Volume: calculated and measured

C5H9N5S (P21/c): calculated: r2SCAN+rVV10 8.76 Å³/atom | expt.: 9.12 Å³/atom (120 K, diffraction)
RbPO2F2 (Pnma): calculated: PBEsol 17.43 Å³/atom; r2SCAN 16.76 Å³/atom | expt.: 17.12 Å³/atom (diffraction)
C7H8N4 (P21212): calculated: r2SCAN+rVV10 8.89 Å³/atom | expt.: 9.73 Å³/atom (293 K, diffraction)
AuB2 (P6/mmm): calculated: r2SCAN 11.02 Å³/atom; PBEsol 10.6 Å³/atom; WC 10.76 Å³/atom; PET-OMat-S (machine-learned potential) 10.86 Å³/atom; AM05 10.68 Å³/atom | expt.: 10.02 Å³/atom (diffraction)